Computed values

When O2Pr (Fm-3m) is measured, the volume is 13.08 Å³/atom (diffraction). According to PET-OMat-S (machine-learned potential), O$_{2}$Pr (Fm-3m) has a volume per atom of 16 Å³ per atom. According to PET-MAD-S 1.6 (machine-learned potential), ordered Hf$_{0.5}$Zr$_{0.5}$ (P-6m2) (+2% (0001) biaxial strain) has a volume per atom of 24 Å³ per atom. At the PET-OMat-S (machine-learned potential) level, ordered Sc$_{0.25}$In$_{0.25}$Al$_{0.5}$N (Ama2) shows a volume per atom of 13 Å³ per atom. Measurements on ScAlO3 (Pnma) find a volume of 9.30 Å³/atom (diffraction). According to PBEsol, ScAlO3 (I4/mcm) has a volume per atom of 9 Å³ per atom. At the PBEsol level, La2FeO4 (I4/mmm) shows a volume per atom of 13 Å³ per atom. At the optB88-vdW level, CrMoN$_{2}$ (P6$_{3}$/mmc) (+3.6% (0001) biaxial strain) shows a volume per atom of 10 Å³ per atom. When HfO2 (P21/c) is measured, the volume is 11.53 Å³/atom (diffraction). At the r²SCAN level, cotunnite HfO2 (Pnma) shows a volume per atom of 10 Å³ per atom. At the PBEsol level, AsPS$_{8}$Y$_{2}$ (I-4m2) shows a volume per atom of 24 Å³ per atom. According to PET-OMat-S (machine-learned potential), AsTe (Fm-3m) has a volume per atom of 26 Å³ per atom. According to PBE, Mn$_{3}$RuSi$_{4}$ (R3) (at a pressure of 4 GPa) has a volume per atom of 12 Å³ per atom. In experiments on unstrained Yb2Ti2O7 (Fd-3m), the volume is 11.68 Å³/atom (diffraction). According to PBEsol, pyrochlore ytterbium titanate (+1.5% (001) biaxial strain) has a volume per atom of 11 Å³ per atom. Experimentally, unstrained ZrMo2O8 (C2/c) has a volume of 13.00 Å³/atom (diffraction). At the vdW-DF-cx level, monoclinic zirconium molybdate (C2/c) (-1.5% (010) biaxial strain) shows a volume per atom of 13 Å³ per atom. Measurements on CuAlO2 (R-3m) find a volume of 10.04 Å³/atom (diffraction). According to MACE-MPA-0+D3(BJ) (machine-learned potential), delafossite copper aluminum oxide (R-3m) has a volume per atom of 10 Å³ per atom. As measured, GeSe (Pnma) has a volume of 22.57 Å³/atom (diffraction). According to SCAN, rock salt germanium selenide has a volume per atom of 22 Å³ per atom. At the optB88-vdW level, SiTa (P6$_{3}$/mmc) (at a pressure of 1.5 GPa) shows a volume per atom of 21 Å³ per atom. According to PBEsol, MoTiTe4 (P4/mmm) (+1.5% biaxial strain in the (001) plane) has a volume per atom of 25 Å³ per atom. At the r²SCAN level, O$_{8}$Si$_{3}$Ti (P3m1) shows a volume per atom of 19 Å³ per atom. At the PBEsol level, Y2ScBN4 (P2/m) shows a volume per atom of 12 Å³ per atom. At the AM05 level, AuCu$_{5}$Sn$_{6}$ (P-3m1) (uniaxial [0001] strain of +1.5%) shows a volume per atom of 19 Å³ per atom. According to PBEsol, CaN$_{2}$Zn$_{2}$ (P2/m) has a volume per atom of 13 Å³ per atom. At the rev-vdW-DF2 level, BGaNP (P3m1) shows a volume per atom of 13 Å³ per atom. According to PET-OMAD-S (machine-learned potential), HfNbO4 (Pmmn) (+0.5% biaxial strain in the (001) plane) has a volume per atom of 11 Å³ per atom. According to rev-vdW-DF2, S$_{4}$SnW (P3m1) has a volume per atom of 21 Å³ per atom. According to revPBE, BaO$_{6}$PbZr$_{2}$ (P4/mmm) (uniaxial [110] strain of -4.5%) has a volume per atom of 15 Å³ per atom.